Ge2 Rh3(01$\bar{1}$1) surface (P$\bar{3}$m1, trigonal) by DFT-r2SCAN → surface energy 1.60 J m-2
In2 Mn1 Ni2(0001) surface (P$\bar{3}$m1, trigonal) by DFT-r2SCAN → work function Φ 4.17 eV
Sc4TiN5 (I4/mmm) by DFT-r2SCAN → modulus of rigidity (G) 178 GPa, elastic modulus 422 GPa
Cr1 Cs2 O4(010) surface (Pnma, orthorhombic), NSP calculation by r2SCAN+U → surface energy 0.25 J m-2
LuGaO3 (P63cm) by DFT-r2SCAN → formation energy from the elements -2.97 eV per atom
La3Sb5O12 (I-43m) by an estimate of Ce³⁺'s light (PBEsol ΔSCF and a learned potential's force constants, scaled to measurement) → estimated Ce³⁺ 5d→4f emission energy 2.67 eV
Al2 Cd1 Ga2 Sb6 Si1 (I$\bar{4}$2d, tetragonal) by r2SCAN+rVV10 → modulus of rigidity (G) 31 GPa, elastic modulus 78 GPa
Ca1 O6 Pb2 Sr1 (Pmn2$_{1}$, orthorhombic), $\mathrm{Vac_{O}}^{0}$ defect by DFT-r2SCAN → total magnetic moment change ΔM upon vacancy formation 0.00 μ_B